DFT results

DFT (r2SCAN) predicts that the (10-10) surface of hexagonal diamond Sn (P63/mmc) (4.0 Å film, hydrogen-capped) has a calculated E_g of 1.44 eV. Experiment gives bulk Sn (α, Fd-3m) a band gap of 0.0 eV (0 K). HSE06@PBE gives beta-lithium orthophosphate a calculated E_g of 7.69 eV. When Li3PO4 (γ, Pnma) is measured, the band gap is 8.0 eV (single crystal). hybrid DFT (HSE06) gives SnGeO₄ (Cmmm, no. 65) a calculated E_g of 2.80 eV. GW (G0W0 from PBEsol) gives GaScAl₂N₄ (Pm, no. 6) a calculated E_g of 4.03 eV. DFT (LDA) gives the BC8 germanium (110) surface (slab thickness 4.9 Å, H-passivated) a calculated E_g of 1.40 eV. hybrid DFT (HSE06) gives the GaAl₂Sb₃ (112̄0) surface (P3m1, no. 156) (film thickness 6.5 Å) a calculated E_g of 0.40 eV. r2SCAN+D4 gives a two-dimensional (2D) nanosheet of BiSbTe₃ (Cm, no. 8) (2 ML) a calculated E_g of 0.65 eV. r2SCAN+D3(BJ) predicts that beta-tridymite silicon(IV) oxide (P6₃/mmc, no. 194) has a calculated E_g of 6.06 eV. When SiO2 (amorphous) is measured, the band gap is 8.9 eV (approximate). DFT-PBEsol gives the (111) surface of vacancy-ordered double perovskite Rb2SnBr6 (Fm-3m) (18.4 Å film) a calculated E_g of 1.27 eV. vdW-DF-cx gives the (110) face of tantalum monophosphide (TaP) (I4₁md, no. 109) (film thickness 8.2 Å) a calculated E_g of 0.00 eV. Experimentally, bulk TaP (I41md) has a band gap of 0 eV (metallic, no gap). HSE06@PBE predicts that the (010) surface of SnGeTe2 (Cm) (6.4 Å film) has a calculated E_g of 0.61 eV. PBE0@PBE gives a two-dimensional (2D) nanosheet of LiBiCl₂Br₂ (Cmmm, no. 65) (5 ML) a calculated E_g of 4.16 eV.